Computed values

Ir4Sb4TeSe3 [#146] by HSE06 → calculated band gap 1.67 eV
Sn2PbSi [#187] by r2SCAN+SOC → density of states within about 0.2 eV of the Fermi level 0.157 states/eV per atom
MgHg2TeSSe [P21] by PBEsol → electron effective mass 0.05 m_e
CaLaNO [#160] by DD-RSH-CAM → calculated band gap 3.52 eV
ZrRuRh2B [#123] by r2SCAN → density of states within about 0.2 eV of the Fermi level 0.578 states/eV per atom, Drude plasma energy (mean over directions) 3.628 eV, Drude plasma energy (in the basal plane) 3.204 eV, Drude plasma energy (along c) 4.354 eV, resistivity times mean free path, ρλ (mean over directions) 13.48 10⁻¹⁶ Ω m², resistivity times mean free path, ρλ (in the basal plane) 17.32 10⁻¹⁶ Ω m²
FeNi2S4 [C2/m] by PBEsol (remark: doubtful: it relaxed to a cell whose proportions differ from the given one's by over 8%) → volume 13.3 Å³/atom [expt.: FeNi2S4 (Fd-3m): volume = 15.14 Å³/atom (diffraction)]
SrLuCuSe2S [#36] by PBEsol → electron effective mass 0.63 m_e
HfHgS2 [P3m1] by PBEsol → volume 24.6 Å³/atom
BaPt3Cu2 [#191] by HSE12s+SOC → volume 18.1 Å³/atom
TaNiSi [#216], at 20 GPa by r2SCAN → volume 13.7 Å³/atom
TiAg3 [#194], -2% biaxial strain in the (0001) plane by MACE-MPA-0 (machine-learned potential) (remark: without LO-TO splitting) → highest zone-center phonon 194 cm-1
VSe2 [P42/mnm] by N12 → density of states within about 0.2 eV of the Fermi level 0.908 states/eV per atom, spin polarisation near the Fermi level 11.88 %, largest spin moment on one atom 0.207 μB
Ga2SeTe2 [#44], at 2 GPa by PBEsol → calculated smallest direct gap 0.809 eV [expt.: Ga2SeTe2 (defect zincblende with ordered vacancy planes, F-43m) at ambient pressure: band gap = 1.22 eV (optical transmission and reflectance)]
CsRbCd2P2 [#99], +0.8% biaxial strain in the (001) plane by PBEsol0+SOC → calculated band gap 1.71 eV
NaAgBr2 [#166] by PET-OMat-S (machine-learned potential) → volume 26.2 Å³/atom
Ba2CuSeO6 [Fm-3m] by GAM → formation energy -1.25 eV/atom
Ir5Al3 [#65] by optB86b-vdW → density of states within about 0.2 eV of the Fermi level 0.743 states/eV per atom
Rb2AuH5 [#107], +3.6% biaxial strain in the (001) plane, other dimensions held by r2SCAN → energy relative to the unstrained cell 4.519 meV/atom, mean in-plane stress, positive in tension 0.946 GPa
InGaAl3Sb5 [#44] by PBEsol (remark: doubtful) → mean electronic relative permittivity 15.88, long-wavelength refractive index (mean over directions) 3.984
PdPtBr6 [#148] by r2SCAN (remark: doubtful: a missing or small moment may come from starting with too little spin, or none) → density of states within about 0.2 eV of the Fermi level 0.783 states/eV per atom
IrPdGe4 [#123] by PBEsol → formation energy -0.26 eV/atom
alpha-B, -1.2% biaxial strain in the (0001) plane by MACE-MPA-0+D3(BJ) (machine-learned potential) → volume 6.8 Å³/atom [expt.: unstrained B (R-3m): volume = 7.32 Å³/atom (diffraction)]
Nb3WSn2 [#38] by PET-OMat-S (machine-learned potential) → shear modulus (Hill average) 74.50 GPa, Young's modulus (Hill average) 192.7 GPa, Poisson's ratio (Hill average) 0.293, longitudinal speed of sound in a polycrystal 4.992 km/s, transverse speed of sound in a polycrystal 2.699 km/s, elastic Debye temperature 336.4 K
CdZn2In2O6 [#160], -1.5% biaxial strain in the (11-20) plane by HSE06 → volume 13.3 Å³/atom